delafossite AgAlO2 (space group R-3m), Rh substituting for Ag, 1 in 7; DD-RSH-CAM (remark: doubtful); calculated width of the largest electronic gap close to E_F 2.159 eV [measured: undoped AgAlO2 (3-layer polytype, R-3m): band gap 3.2 eV (powder, diffuse reflectance)]
Be2SnSiAs4 (space group I-4), Bi substituting for As, 25% Bi; DSH; calculated width of the largest electronic gap close to E_F 0.750 eV; calculated energy gap between occupied and unoccupied states 0.750 eV
NbCl2I2 (space group Immm); DD-r2SCANH; calculated width of the largest electronic gap close to E_F 2.314 eV; calculated energy gap between occupied and unoccupied states 2.314 eV
Be3CdZn3S7 (space group R3m), V_Be^× (site 1 of 3), 42-atom cell; r2SCAN+D4 (remark: doubtful: the moment doesn't fit the electron count, so bands are partly filled on this k-mesh); calculated width of the largest electronic gap close to E_F 2.260 eV; calculated energy gap between occupied and unoccupied states 0.000 eV
Sr2MoO5 (space group C2/m); HSE06; calculated width of the largest electronic gap close to E_F 4.118 eV; calculated energy gap between occupied and unoccupied states 4.118 eV
chalcopyrite MgSiAs2 (space group I-42d), Ag_Si, 1 in 16; HSE06; calculated width of the largest electronic gap close to E_F 0.957 eV; calculated energy gap between occupied and unoccupied states 0.494 eV; total magnetization of the cell 3 μ_B; maximum site-projected spin moment 0.245 μ_B [measured: undoped MgSiAs2 (I-42d): band gap 1.83 eV]
MgHg2Zn3Te6 (space group P3m1); DD-r2SCANH; calculated width of the largest electronic gap close to E_F 1.319 eV; calculated energy gap between occupied and unoccupied states 1.319 eV
InGa2AlAs4 (space group Amm2), Ge substituting for In, 1 in 8; HSE06; calculated width of the largest electronic gap close to E_F 1.059 eV; calculated energy gap between occupied and unoccupied states 0.000 eV
K2Li2ZrTe4 (space group C222), Nb substituting for Zr, 1 in 4; HSE06 (remark: doubtful); calculated width of the largest electronic gap close to E_F 1.290 eV
Hf3TiS2Se6 (space group C2/m), neutral Hf vacancy (next to 4 S and 2 Se), 36-atom cell; HSE06+D3(BJ); calculated width of the largest electronic gap close to E_F 0.745 eV; calculated energy gap between occupied and unoccupied states 0.000 eV
MgCd2Te3 (space group Cm), V_Cd^× (site 1 of 4), 36-atom cell; HSE06 (remark: doubtful: the k-mesh, or the interpolation on it, may be too coarse); calculated width of the largest electronic gap close to E_F 1.704 eV; total magnetization of the cell 2 μ_B; maximum site-projected spin moment 0.298 μ_B
wurtzite-derived Mg2PN3, Mn_P, 1 in 6; HSE06; calculated width of the largest electronic gap close to E_F 2.646 eV; calculated energy gap between occupied and unoccupied states 2.646 eV; total magnetization of the cell 2 μ_B; maximum site-projected spin moment 1.940 μ_B [measured: undoped Mg2PN3 (Cmc21): band gap 5.0 eV (powder, diffuse reflectance)]
MgCrP2O7 (space group C2), As_P, 12.5% As; GAM (remark: doubtful); calculated width of the largest electronic gap close to E_F 1.368 eV
C-type La2O3, Cd_La (site 1 of 2), 1 in 16; HSE06; calculated width of the largest electronic gap close to E_F 4.112 eV; calculated energy gap between occupied and unoccupied states 0.000 eV; total magnetization of the cell 1 μ_B; maximum site-projected spin moment 0.156 μ_B [measured: La2O3 (C-form, Ia-3): optical gap 5.6 eV (film, onset of strong absorption, UV absorption edge)]
Ge3Si3N8 (space group P-6); GW (G0W0@r2SCAN); calculated width of the largest electronic gap close to E_F 5.264 eV; calculated energy gap between occupied and unoccupied states 5.264 eV
BaCuBiSe3 (space group P-1); HSE06; calculated width of the largest electronic gap close to E_F 1.456 eV; calculated energy gap between occupied and unoccupied states 1.456 eV
Ga4Al3As4Sb3 (space group P1), Sn_As (site 3 of 4), 1 in 8; PBEsol+D3; calculated width of the largest electronic gap close to E_F 0.266 eV; calculated energy gap between occupied and unoccupied states 0.000 eV
Sn3As2Se6 (space group P-3); B1WC; calculated width of the largest electronic gap close to E_F 0.618 eV; calculated energy gap between occupied and unoccupied states 0.618 eV
Na2NiFeF7 (space group Imma); HSE06 (remark: not the ground state); calculated width of the largest electronic gap close to E_F 3.243 eV; calculated energy gap between occupied and unoccupied states 3.243 eV; maximum site-projected spin moment 4.283 μ_B [measured: ordered moment 4.93 μB (for Fe, 4.2 K, neutron powder diffraction)]
Ti5Pt5Ge2Si3 (space group Imm2), Hf_Ti (site 1 of 3), 10% Hf; GW (G0W0@PBEsol); calculated width of the largest electronic gap close to E_F 1.359 eV; calculated energy gap between occupied and unoccupied states 1.359 eV
BaTeS3 (space group Pnma), Pb_Ba, 1 in 8; DD-r2SCANH; calculated width of the largest electronic gap close to E_F 3.140 eV; calculated energy gap between occupied and unoccupied states 3.140 eV
orthorhombic perovskite YGaO3, Zn_Ga, 1 in 8; HSE06; calculated width of the largest electronic gap close to E_F 4.581 eV; calculated energy gap between occupied and unoccupied states 0.757 eV; total magnetization of the cell 1 μ_B; maximum site-projected spin moment 0.205 μ_B
Lu2C3N6 (space group R-3c), Sc_Lu, 1 in 8; HSE06; calculated width of the largest electronic gap close to E_F 5.140 eV; calculated energy gap between occupied and unoccupied states 5.140 eV
stannite Cu2ZnSnS4, Se_Cu, 1 in 10; HSE06; calculated width of the largest electronic gap close to E_F 1.090 eV; calculated energy gap between occupied and unoccupied states 0.000 eV